Computed values

| Formula | Space group | System | Theory | Remark | Result | lab value |
|---|---|---|---|---|---|---|
| MnNaO2 | No. 2 | - | r²SCAN | - | maximum site-projected spin moment 3.588 μ_B | ordered moment 2.92 μB (for Mn, neutron powder diffraction) |
| VTaO5 | No. 62 | substitutional zirconium impurity at the tantalum site (Zr_Ta), 1-in-4 replacement | GGA-PBEsol | - | maximum site-projected spin moment 0.189 μ_B | - |
| zincblende GaAs | - | neutral arsenic interstitial (As_i), 32-atom host supercell | r²SCAN | - | maximum site-projected spin moment 0.129 μ_B | - |
| MnLi2N2 | No. 164 | - | r2SCAN+rVV10 | - | maximum site-projected spin moment 2.960 μ_B | - |
| Mn2NH | No. 166 | - | HSEsol | - | maximum site-projected spin moment 2.886 μ_B | - |
| GaLi5N2Te | No. 123 | substitutional antimony impurity at the tellurium site (Sb_Te), 1-in-4 replacement | rSCAN | - | maximum site-projected spin moment 0.205 μ_B | - |
| Ir2Co | No. 15 | - | r²SCAN | doubtful | maximum site-projected spin moment 1.730 μ_B | - |
| CoFeSc2O6 | No. 146 | - | r²SCAN | - | maximum site-projected spin moment 3.885 μ_B | - |
| rutile NiF2 | No. 136 | - | LDA | - | maximum site-projected spin moment 1.557 μ_B | ordered moment 2 μB (tetragonal, for Ni, 23 K) |
| MoRb4S4 | No. 215 | - | GGA-PBEsol | - | maximum site-projected spin moment 1.324 μ_B | - |
| NiCsCl3 | No. 194 | - | r²SCAN | - | maximum site-projected spin moment 1.577 μ_B | ordered moment 1.05 μB (for Ni, extrapolated to 0 K) |
| ordered Zr0.25Ti0.75O2 | No. 21 | neutral oxygen vacancy defect (v_O) (site 3 of 3), 36-atom host supercell | r²SCAN | - | maximum site-projected spin moment 0.218 μ_B | - |
| AlGa2In2As5 | No. 160 | neutral indium-on-arsenic antisite (In_As) (next to 1 Al and 3 In), 40-atom host supercell | PBE+D3(BJ) | - | maximum site-projected spin moment 0.000 μ_B | - |
| rhodochrosite (MnCO3) | No. 167 | - | r²SCAN | - | maximum site-projected spin moment 4.549 μ_B | ordered moment 5 μB (calcite, for Mn) |
| tavorite LiHFePO5 | - | - | r²SCAN | not the ground state | maximum site-projected spin moment 4.229 μ_B | - |
| ZnCuO2 | - | (110)-oriented slab, ~8 Å thick ({110} of the parent tetragonal lattice), outermost Cu replaced by Ge | optB88-vdW | doubtful: the run may have ended in a false, metastable or unconverged electronic or spin state | maximum site-projected spin moment 0.002 μ_B | - |
| NbTaLi2O6 | No. 146 | neutral tantalum vacancy defect (v_Ta), 40-atom host supercell | RPBE | - | maximum site-projected spin moment 0.960 μ_B | - |
| B4NP3 | Pmm2 | neutral P vacancy (site 2 of 2), 32-atom cell | PBE+D3 | - | maximum site-projected spin moment 0.440 μ_B | - |
| rhombohedral Sn2K2O3 | - | substitutional gallium impurity at the tin site (Ga_Sn), 1-in-8 replacement | HSE | - | maximum site-projected spin moment 0.254 μ_B | - |
| BaCo2As2 | I4/mmm | (101) surface, 7.3 Å film | GGA-PBE | doubtful | maximum site-projected spin moment 0.000 μ_B | - |
| WMoPb2O8 | No. 82 | neutral hydrogen in an interstitial position (H_i), 24-atom host supercell | GGA-PBEsol | doubtful | maximum site-projected spin moment 0.370 μ_B | - |
| Ta2CoO6 | No. 136 | - | r²SCAN | - | maximum site-projected spin moment 2.688 μ_B | - |
| CrCuSe2 | No. 160 | - | r²SCAN | - | maximum site-projected spin moment 3.131 μ_B | - |
| Mn2Na14O9 | No. 147 | - | r²SCAN | - | maximum site-projected spin moment 4.334 μ_B | - |
| HfZr2TiO8 | C222 | N substituting for O (next to 1 Hf and 2 Zr), 4.17% N | r²SCAN | doubtful | maximum site-projected spin moment 0.536 μ_B | - |
| InAlCdTe4 | No. 82 | neutral cadmium vacancy defect (v_Cd), 35-atom host supercell | GGA-PBEsol | - | maximum site-projected spin moment 0.000 μ_B | - |
| CrBr3 | - | 2D sheet | r²SCAN | - | maximum site-projected spin moment 2.811 μ_B | - |
| CrPS4 | - | 2D sheet | GGA-PBEsol | - | maximum site-projected spin moment 2.761 μ_B | - |
| MnPS3 | No. 12 | 2D sheet, 2 monolayers | LDA | not the ground state | maximum site-projected spin moment 4.101 μ_B | - |
| MnKS2 | No. 15 | (001) facet, 7.3 Å slab | GGA-PBE | - | maximum site-projected spin moment 2.934 μ_B | - |
| FeMgCaH6 | No. 216 | substitutional aluminum impurity at the iron site (Al_Fe), 1-in-4 replacement | r²SCAN | - | maximum site-projected spin moment 0.258 μ_B | - |
| Fe2AlGaF10 | C2/m | - | LDA | - | maximum site-projected spin moment 3.615 μ_B; energy relative to the composition-weighted average of FeAlF5 and FeGaF5 in their Immm forms -1.579 meV atom⁻¹ | - |